According to r2SCAN, harmonic, alpha-KHF2 [I4/mcm] (remark: without LO-TO splitting) has a top zone-centre optical mode of 1366 cm^-1. Measurements on it find a highest zone-centre phonon of 1450 cm⁻¹ (infrared absorption between 90 and 293 K).
According to rVV10, neodymium nitride [Fm-3m, No. 225] has an a of 5.198 angstrom. Experimentally, NdN (Fm-3m) has a = 5.151 Å (NaCl type).
According to PBE0, β-germanium nitride [P63/m, No. 176] has a formation energy per atom of -0.10 eV per atom. As measured, Ge3N4 (phase not stated) has a formation enthalpy of -15.7 kcal/mol (298 K).
At the evGW0 level, arsenic triiodide [R-3, No. 148] (structure from r2SCAN with the rVV10 vdW correction) shows a theoretical band gap of 3.25 eV. As measured, it has a band gap of 2.54 eV (single crystal, linear extrapolation to 0 K).
At the G0W0@PBE level, K2ReH9 [P-62m] (on the r2SCAN structure) shows a theoretical Eg (direct) of 7.80 eV.
According to r2SCAN0, europium orthovanadate [I41/amd, No. 141] has a spin moment at the Eu site of 5.92 Bohr magnetons.
At the vdW-DF2 level, karrooite (magnesium dititanate) shows a theoretical band gap of 2.69 eV. In experiments on MgTi2O5 (Cmcm), the band gap is 3.4 eV (pseudobrookite).
At the revTPSS level, strontium nitrate [Pa-3, No. 205] shows a volume per atom of 13.4 Å³/atom. Measurements on Sr(NO3)2 (Pa-3) find a volume of 13.09 Å³/atom (diffraction).
At the AM05 level, gamma′-Ni3Al [Pm-3m] shows a net spin moment of 0.17 μB per atom. Measurements on it find a saturation moment per atom of 0.0575 μB (L12).
At the r2SCAN level, AlNiY [P-62m, No. 189] shows a volume per atom of 18.0 Å³/atom.
At the rev-vdW-DF2 level, Ba5In4S7Te4 [Imm2, No. 44] shows a formation energy per atom of -1.37 eV per atom.
According to r2SCAN+D3, B20 osmium monosilicide has a volume per atom of 13.3 Å³/atom. In the lab, it shows a volume of 13.22 Å³/atom (diffraction).
At the rev-vdW-DF2 level, jacobsite (manganese ferrite) shows a spin moment at the Mn site of 2.98 Bohr magnetons and a spin moment at the Fe site of 3.56 Bohr magnetons. In the lab, it shows an ordered moment of 4.6 μB (spinel, for Mn, 4.2 K, tetrahedral A-site average, about 81% Mn, rest Fe, neutron diffraction) and an ordered moment of 3.78 μB (spinel, for Fe, 300 K, octahedral B site, neutron diffraction).
According to HSE06, AuLa [Pnma, No. 62] has a formation energy per atom of -0.84 eV per atom.
According to revPBE+D3, perovskite barium zirconium sulfide has a volume per atom of 24.3 Å³/atom.
According to PBEsol, at 300 K with vibrations, on the crystal relaxed again in that, rutile-type nickel fluoride has a volume per atom of 11.0 Å³/atom. When it is measured, the volume is 11.11 Å³/atom (diffraction).
At the LAK level, tephroite (manganese orthosilicate) shows a volume per atom of 11.7 Å³/atom. As measured, it has a volume of 11.61 Å³/atom (diffraction).
According to r2SCAN+rVV10, monoclinic arsenic telluride has a volume per atom of 29.3 Å³/atom. Experiment gives it a volume of 28.35 Å³/atom (300 K, diffraction).
According to r2SCAN, ceria (CeO2) [Fm-3m] has a shear modulus (isotropic average) of 78.2 GPa, a polycrystalline elastic modulus E of 206 GPa, a ν_iso of 0.320, a C11 of 364 GPa, a C12 of 106 GPa and a C13 of 106 GPa. In experiments on CeO2 (Fm-3m), the shear modulus is 82.7 GPa (cubic fluorite, ceramic, ultrasonic shear sound speed and XRD density), the Young's modulus is 249 GPa (fluorite, polycrystal, 298 K), the Poisson's ratio is 0.311 (cubic), the C11 is 403 GPa (fluorite, single crystal, 298 K) and the C12 is 105 GPa (Brillouin scattering).
According to BEEF-vdW, sodium manganese trifluoride [Pnma, No. 62] has a C33 of 88.4 GPa, a C44 of 23.1 GPa and a C66 of 25.0 GPa.
According to r2SCAN, P2S6Sn [R3, No. 146] has an a of 6.068 angstrom and a cell parameter along the c axis of 20.300 angstrom. Experiment gives P2S6Sn (R3) a = 5.999, c = 19.424 Å (layered rhombohedral R3, hexagonal setting).
According to HSE06+D3, B20 manganese monosilicide [P213, No. 198] has a theoretical band gap of 0.00 eV. When MnSi (P213) is measured, the band gap is 0 eV (a metal, no gap).
According to rVV10, α-cesium chloride [Pm-3m, No. 221] has a B0 of 22 GPa. When CsCl (Pm-3m) is measured, the bulk modulus is 18.2 GPa (isothermal, zero pressure).
According to revPBE, rutile MgF2 [P42/mnm] (remark: without LO-TO splitting) has a top zone-centre optical mode of 471 cm^-1. When MgF2 (P42/mnm) is measured, the highest zone-centre phonon is 511.2 cm⁻¹ (rutile, single crystal, 300 K, Raman spectroscopy).